First-principles data

Q: What does r2SCAN0 give for Rb16CuHg7F32 (#47)?
A: The formation enthalpy is -2.45 eV atom⁻¹.

Task: estimate the r²SCAN result for Os5Pt (#65).
Answer: formation enthalpy 0.15 eV atom⁻¹

Q: What does r2SCAN0 give for LuHf7O16 (#225)?
A: The formation enthalpy is -3.66 eV atom⁻¹.

Q: What does r²SCAN give for Cu12(CO4)(PO4)3 (P3m1)?
A: The formation enthalpy is -1.11 eV atom⁻¹.

Task: estimate the r²SCAN result for TiS (P63/mmc) (no spin).
Answer: formation enthalpy -1.59 eV atom⁻¹
In experiments on TiS (hexagonal, P63/mmc), the formation enthalpy is -269 kJ/mol (298 K).

Task: estimate the r²SCAN result for MgZr2Te4 (P-1).
Answer: formation enthalpy -1.03 eV atom⁻¹

Task: estimate the r²SCAN result for TcFe3Al2 (#65).
Answer: formation enthalpy -0.16 eV atom⁻¹

Q: What does r2SCAN+rVV10 give for BaEr2Se4 (Pnma)?
A: The formation enthalpy is -2.32 eV atom⁻¹.

Task: estimate the r²SCAN result for CaZnSi (#194).
Answer: formation enthalpy -0.53 eV atom⁻¹

Q: What does r²SCAN give for ScMg2Ag (#225)?
A: The formation enthalpy is -0.07 eV atom⁻¹.

Task: estimate the r²SCAN result for maslovite (BiPtTe).
Answer: formation enthalpy -0.36 eV atom⁻¹

Q: What does r2SCAN+U give for Fe7Ti3O15 (P-1)?
A: The formation enthalpy is -2.23 eV atom⁻¹.

Task: estimate the r²SCAN result for Hf2Mn3Ir (#166).
Answer: formation enthalpy -0.49 eV atom⁻¹

Task: estimate the r²SCAN result for Ga5As3Te3 (#8).
Answer: formation enthalpy -0.40 eV atom⁻¹

Q: What does r²SCAN give for Y3NiRh (P21/m)?
A: The formation enthalpy is -0.51 eV atom⁻¹.

Task: estimate the r²SCAN result for M-yttrium tantalate.
Answer: formation enthalpy -3.56 eV atom⁻¹
Experimentally, it has a formation enthalpy of -2067 kJ/mol (powder, 298 K, oxide melt solution calorimetry).

Task: estimate the GGA-PBEsol result for NdScSi (#139).
Answer: formation enthalpy -0.65 eV atom⁻¹

Task: estimate the r²SCAN result for Hf4C3O (#6) (NM calculation).
Answer: formation enthalpy -1.56 eV atom⁻¹

Q: What does r²SCAN give for RbPtAs (#63)?
A: The formation enthalpy is -0.50 eV atom⁻¹.

Q: What does r²SCAN give for ZrCuGe (#62)?
A: The formation enthalpy is -0.64 eV atom⁻¹.

Task: estimate the r²SCAN result for SmAg2Si2 (#139).
Answer: formation enthalpy -0.46 eV atom⁻¹

Q: What does r2SCAN+rVV10 give for AgAlSiTe4 (I-4)?
A: The formation enthalpy is -0.27 eV atom⁻¹.

Q: What does r2SCAN+rVV10 give for HgInGaSe4 (#82)?
A: The formation enthalpy is -0.58 eV atom⁻¹.

Q: What does r2SCANh give for Hg2ZnTe3 (#9)?
A: The formation enthalpy is -0.36 eV atom⁻¹.